Calculated properties

shandite Co$_{3}$Sn$_{2}$S$_{2}$ by optB86b-vdW -> Co spin moment 0.35 μB [expt.: ordered moment 0.269 μB (rhombohedral shandite-type kagome, for Co, 2 K, neutron powder diffraction)]
Co$_{3}$Al$_{2}$Si$_{3}$O$_{12}$ (Ia$\bar{3}$d, No. 230) by PBE0 -> Co spin moment 2.69 μB
Sr$_{2}$Co$_{2}$O$_{5}$ (Ima2, No. 46) by optB86b-vdW -> Co spin moment 2.45 μB, O spin moment 0.35 μB [expt.: ordered moment 3.12 μB (for Co, give or take 0.13, the larger of two, on the octahedral site, at 10 K, by neutron diffraction, on a powder)]
Co$_{2}$Al$_{5}$ (P6$_{3}$/mmc, No. 194) by PBE0 -> Co spin moment 0.00 μB